First-principles data

We ran DFT-r2SCAN on orthorhombic In2PdCa (Cmcm, #63) and found that its net moment is 0.00 μB/atom. When the (312) surface of V6CoNi (Pm-3) (no spin) is calculated with DFT-r2SCAN, the work function is 4.02 eV. When hexagonal Ga2CoZr6 (P-62m, #189) is calculated with DFT-r2SCAN (remark: the magnetic order is undecided), the net moment is 0.14 μB/atom. We ran DFT-r2SCAN on a tetragonal Cu3Zr4(1 1 0) slab (I4/mmm, #139) and found that its adsorption energy of whole H2O in r2SCAN is -1.10 eV. We ran r2SCAN+rVV10 on a monoclinic CrCuAs2Se6(1 3 -1) slab (C2, #5) (remark: perhaps lowered by a distortion) and found that its surface energy is 0.36 J/m2. When tetragonal Fe2GeSi (P4/mmm, #123) is calculated with DFT-PBEsol, the net moment is 0.00 μB/atom. Measurements on FeSi0.5Ge0.5 (alloy, P213) find a saturation moment per atom of 0.1 μB (polycrystal, spontaneous moment). We ran DFT-r2SCAN on an orthorhombic AgPd2Ca2(0 0 1) slab (Immm, #71) and found that its adsorption energy of whole N2 in r2SCAN is -0.27 eV. When an orthorhombic ZnRh2Y2(0 1 1) slab (Immm, #71) is calculated with DFT-r2SCAN, the surface energy is 1.44 J/m2. When low-pressure magnesium boron nitride is calculated with PBE0, the volume is 12.4 Å³/atom. Experiment gives it a volume of 12.46 Å³/atom (diffraction). We ran DFT-r2SCAN on a rock salt barium monoxide(1 0 0) slab (remark: on (100), next to Ba and O) and found that its barrier to splitting adsorbed H2 in r2SCAN is 0.14 eV, its barrier to splitting gaseous H2 in r2SCAN is 0.051 eV, its energy of H2's fragments side by side in r2SCAN is -0.03 eV and its transition-state energy for splitting H2 in r2SCAN is 0.05 eV. When trigonal In2Mg2Te5 (P-3m1, #164) is calculated with DFT-HSE06, the calculated least direct gap is 1.17 eV, the calculated band gap with spin-orbit coupling is 0.90 eV, the density is 5.02 g/cm³ and the energy above competing phases is 30 meV/atom. When the neutral oxygen vacancy in cubic RuRaO3 (Pm-3m, #221) is calculated with DFT-r2SCAN, the change of the net moment by a vacancy is 0.57 μB. We ran DFT-r2SCAN on orthorhombic AlErGeO5 (Pbam, #55) and found that its shear modulus is 111 GPa and its Young's modulus is 282 GPa. When cinnabar mercuric telluride is calculated with HSE06 with spin-orbit coupling, the excess of the least direct gap over the band gap with spin-orbit coupling in HSE06 is 0.05 eV. We ran r2SCAN+rVV10 on tetragonal ZnHf2 (I4/mmm, #139) and found that its bulk modulus is 121 GPa. When a monoclinic gadolinium molybdate(1 1 -1) slab (C2/c, #15) is calculated with DFT-r2SCAN, the surface energy is 0.50 J/m2.